How well do first-principles methods describe orthorhombic SrZrO3 (Pnma)?

Lattice thermal conductivity at 300 K. Calculations give 11.2 W/(m K) with Slack's formula on r2SCAN's elastic constants, 3.76 W/(m K) with Boltzmann equation in r2SCAN, 3.8 W/(m K) with r2SCAN meta-GGA and 3.49 W/(m K) with Boltzmann equation in PBEsol. Experiment gives 0.0226 W/(cm K), or 2.26 W/(m K) (thermal conductivity, ceramic, 298.2 K, 88% dense).

Formation energy. Calculations give -3.32 eV/atom with DFT (PBE), -3.659 eV/atom with DFT-LDA, -3.511 eV/atom with HSEsol, -3.404 eV/atom with DFT (PBEsol), -3.343 eV/atom with revTPSS, -3.442 eV/atom with PBE0, -3.419 eV/atom with HSE06 hybrid DFT, -3.38 eV/atom with PBE+D3, -3.245 eV/atom with SevenNet-l3i5 (machine-learned potential), -3.64 eV/atom with r2SCAN+D4, -3.592 eV/atom with r2SCAN meta-GGA, -3.521 eV/atom with HSE06+D3, -3.107 eV/atom with RPBE and -3.407 eV/atom with MACE-MPA-0 (machine-learned potential). Experiment gives -1767.3 kJ/mol, or -3.6634 eV/atom (formation enthalpy, 298 K), -1768 kJ/mol, or -3.664 eV/atom (formation enthalpy, orthorhombic perovskite, powder, 298.15 K, emf third-law analysis combined with binary oxide data), -1778.2 kJ/mol, or -3.686 eV/atom (formation enthalpy, 298 K) and -422.6 kcal/mol, or -3.665 eV/atom (formation enthalpy, 298 K).

Density. Calculations give 5.46 g/cm³ with derived from the RPA on the volume (on r2SCAN's orbitals), 5.46 g/cm³ with HSE06 hybrid DFT, 5.5 g/cm³ with r2SCAN0, 5.47 g/cm³ with r2SCAN+rVV10, 5.46 g/cm³ with r2SCANh, 5.51 g/cm³ with DFT (PBEsol), 5.46 g/cm³ with PBE0, 5.45 g/cm³ with SCAN, 5.317 g/cm³ with DFT (PBE) and 5.42 g/cm³ with r2SCAN meta-GGA. Measurements give 5.48 g/cm³ and 5.45 g/cm³.